Simulation summary

TaNbSe3(010) (P21/m), 5.2 Å film | PBE | electron affinity: 4.29 eV
AgCuAl2 (P2/m), Ge_{Al} center (next to 2 Ag, 6 Al and 4 Cu), under +2.4% of biaxial strain in the (001) plane (on the ordered crystal's own axes), 6.25% Ge | PBE | density of states within about 0.4 eV of the Fermi level: 0.336 states/eV per atom
FeCoMnNi(110) (P4mm), 8.2 Å film | PBEsol | work function: 4.48 eV
SiGe3N4O2 (P1) | PBE | mean electron effective mass: 0.37 electron masses
Ga3Te2Se (Cm) | MACE-MPA-0+D3(BJ) (machine-learned potential) | bulk modulus: 28 GPa
α-LiFeO2-type LiInO2(001), 4.8 Å film | PBE+D3(BJ) (remark: doubtful: it includes the strain energy of another functional's geometry) | surface energy: 1.05 J/m²
Ba3TaTi2O9 (P4/mmm), neutral Ti interstitial, 30-atom cell, from the pure elements | PBEsol (remark: doubtful: it includes the strain energy of another functional's geometry) | formation energy: 4.82 eV
FePtNi6 (P4/mmm), Co_{Pt} center, 1 in 4 | PBEsol | lattice constant a: 3.534 Å | lattice constant c: 7.037 Å | mean distance from the doped site to its 12 nearest neighbours: 2.478 Å | change in volume per atom: -1.306 %
CsAuO (I4/mmm), F_{O} center, 25% F | PBE | net spin moment of the cell: 1 μB | largest spin moment on one atom: 0.149 μB
HfZr2N3(110) (I4/mmm), 6.8 Å film | PBEsol | surface energy: 1.63 J/m²
Ga2LuScO6 (Cm) | PBEsol | mean electron effective mass: 0.34 electron masses
ordered TiTa0.5Nb0.5Si4 (Pm) | PET-MAD-S 1.6 (machine-learned potential) | volume: 14.4 Å³ per atom
orthorhombic tridymite (SiO2) (C2221), (110) surface plane, 4.4 Å film | HSE06@PBE | calculated band gap: 7.40 eV [observed: bulk SiO2 (quartz, P3121): band gap 9.0 eV (approximate)]
WMo2TaN4 (P-6m2) | r²SCAN | density of states within about 0.4 eV of the Fermi level: 0.323 states/eV per atom
HfTiGa2As2 (C2) | MACE-MPA-0 (machine-learned potential) | volume: 16.7 Å³ per atom
TiCo(110) (Pm-3m), 16.6 Å film | MEAM (force field) | surface energy: 2.78 J/m²
BiSbTe3 (C2/m), sheet, 1 layer | PBE+D3(BJ) | electron affinity: 4.24 eV
MnFeNi (P3m1) | PBEsol | bulk modulus: 280 GPa
AuCu3Sn4 (C2/m) | PET-OMat-S (machine-learned potential) | bulk modulus: 76 GPa
W3S3TeSe2 (Cm), sheet, 1 layer | r²SCAN+D3(BJ) (remark: doubtful) | ionization potential: 5.99 eV
Ge6SiC (P3m1), P_{Ge} center (site 5 of 6), 1 in 24 | PBE | substitution energy: -0.03 eV
α-GeTe, Te_{Ge}^0 center, under +1.6% of biaxial strain in the (0001) plane, 32-atom cell | vdW-DF (remark: doubtful) | net spin moment of the cell: 0.145 μB | largest spin moment on one atom: 0.042 μB
Sc2Ni2Sn (P4/mbm) | LDA | volume: 15.9 Å³ per atom [observed: volume 17.00 Å³/atom (diffraction)]
InN (F-43m), Si substituting for N, 1 in 16 | WC | calculated gap between filled and empty levels: 0.000 eV